DFT results

At the r2SCAN, against HSE06's band edges level, interstitial Se in LiNbO3-type ZnSnO3 in R3c shows a donor depth below Ec of 0.27 eV and a deepest defect transition level, from the nearer of the VBM and CBM of 0.76 eV.
According to r2SCAN+rVV10, a (114) slab of Cu2HfRh in I4/mmm, No. 139 has a surface energy γ of 2.44 J/m^2.
According to RPBE, a (210) slab of HfMoSi in Pnma, No. 62 has a ΔE_N (RPBE) of -1.58 eV.
At the r²SCAN level, VMnGa5 in Cmmm shows a modulus of elasticity in shear of 70 GPa and an E of 172 GPa.
According to a search for surface states (r2SCAN+rVV10), AuCu3In4Te8 in P1, No. 1 (remark: may differ on a face or cut of like energy; a narrow gap among heavy atoms, without spin-orbit coupling) has a calculated in-gap extent of unoccupied surface states below the bulk CBM of 0.00 eV, a calculated extent of occupied surface states into the band gap of 0.00 eV and a calculated energy range of the band gap covered by surface states of 0.00 eV.
At the r²SCAN level, the (130) surface of Y3Pt2Ga9 in Immm shows a workfunction of 4.13 eV.
According to r²SCAN, La2TlN in Cmcm has a magnetization M of 0.00 μB/atom.
According to r²SCAN, Hg3In in Pm-3m has a density of 11.52 g/cm^3, an energy above the convex hull of competing phases of 11 meV/atom, a cohesive energy (E_coh) of 0.94 eV atom⁻¹ and a N(EF) of 0.27 per eV per atom.
According to the study of adsorption in HSE06 (starting from r2SCAN+rVV10's structures), the (20-1) surface of Ba2SnTe3 in C2/c has a HSE06 adsorption energy of O of 1.34 eV, a HSE06 adsorption energy of S of 0.14 eV and an E_ads(O) − E_ads(S) (HSE06) of 1.20 eV.
According to the study of a defect (r2SCAN, against HSE06's band edges, with one trapped carrier's self-interaction removed), an aluminum-on-gallium antisite (AlGa) in Al3GaO6 in P-1, No. 2 has a formation energy of the defect with the Fermi level at mid-gap, under growth conditions that favour it of -0.02 eV.
At the r²SCAN level, LaRhIn5 in P4/mmm shows a volume of 24.2 Å3/atom.
According to HSE, Pb3O4 (lead tetroxide) in Pbam, No. 55 has a volume of 17.5 Å3/atom. In the lab, Pb3O4 (P42/mbc) shows a volume of 18.20 Å³/atom (293 K, diffraction).
At the a fit to the RPA's screening (on r2SCAN's bands) level, As2STe2 in R-3m, No. 166 shows an inverse screening radius of 1.26 Å⁻¹.
At the RPBE level, the (31-1) surface of Ni5Pt2 in C2/m shows a ΔE_H (RPBE) of -0.41 eV.
At the GGA-PBEsol level, a (130) slab of IrNTi3 in Cmcm, No. 63 shows a surface energy γ of 2.22 J/m^2.
According to r2SCAN+rVV10, beta-silver vanadium trioxide in Cm, No. 8 has an energy separation to the next conduction band at the CBM of 0.17 eV, a closest approach in energy of the top valence band to the next lower band around the VBM of 0.09 eV, a minimum eigenvalue of the hole effective-mass tensor of 5.41 m_e, an effective hole mass mh* along the direction of largest mass of 11.73 m_e, a magnitude of the exchange splitting of the valence band edge of 0.00 eV and a splitting between the top two valence bands at the VBM of 0.39 eV.
At the r2SCANh level, Zn17RhW18N36 in C2/m (remark: the magnetic order is undecided) shows a largest site-resolved magnetic moment of 0.66 μB and a magnetization of 0.02 T.
According to r2SCAN, against HSE06's band edges, interstitial H in Ag2CuPSe4 in I-4 has a donor depth below Ec of 0.39 eV, a deepest defect transition level, from the nearer of the VBM and CBM of 0.39 eV, an acceptor ionization energy of 0.88 eV and a formation energy of H_i⁺ at the VBM of 0.81 eV.
At the r²SCAN level, Th2Ru12As7 in P-6 shows a magnetization M of 0.00 μB/atom.
At the r2SCAN+rVV10 level, a (10-14) slab of Pb5SeTe4 in R-3m, No. 166 shows a surface energy γ of 0.44 J/m^2.
According to r²SCAN, GeRb3S3 in C2/m, No. 12 has a bulk modulus of 21 GPa.
At the HSE level, KCdP in P4/nmm shows a calculated band gap Eg of 1.27 eV.
At the r²SCAN level, BaYCuTe3 in Cmcm shows a modulus of elasticity in shear of 18 GPa and an E of 48 GPa.
According to r²SCAN, TlNi2S2 in I4/mmm (remark: the magnetic order is undecided) has a magnetization M of 0.00 μB/atom.